At the DFT-r2SCAN level, BaZn2Sb2 [I4/mmm] shows a bulk modulus of 43 GPa.
At the DFT-PBE level, tetragonal HfGa3 [I4/mmm] shows a bulk modulus of 97 GPa.
At the r²SCAN+rVV10 level, trigonal BiCuSe2 [P3m1] shows a bulk modulus of 68 GPa.
At the DFT-r2SCAN level, TaBO4 [I41/a] shows a bulk modulus of 320 GPa.
According to DFT-r2SCAN, tetragonal CoNiBe6 [P4/mmm] has a bulk modulus of 154 GPa.
According to DFT-r2SCAN, ZnCo2Ti3N3 [P4/mmm] has a bulk modulus of 231 GPa.
According to r²SCAN+rVV10, rhombohedral AgWF7 [R3] has a bulk modulus of 41 GPa.
According to DFT-r2SCAN, orthorhombic TaRhPt2 [Cmcm] has a bulk modulus of 288 GPa.
At the DFT-r2SCAN level, monoclinic cesium tantalate [C2/m] shows a bulk modulus of 69 GPa.
According to DFT-r2SCAN, rhombohedral SrAgGe [R32] has a bulk modulus of 52 GPa.
According to DFT-r2SCAN, tetragonal ScPt4Al [I4/mmm] has a bulk modulus of 207 GPa.
According to DFT-PBE, hexagonal sodium chloride [P6_3/mmc] has a bulk modulus of 19 GPa. Experimentally, NaCl (Fm-3m) has a bulk modulus of 25.1 GPa.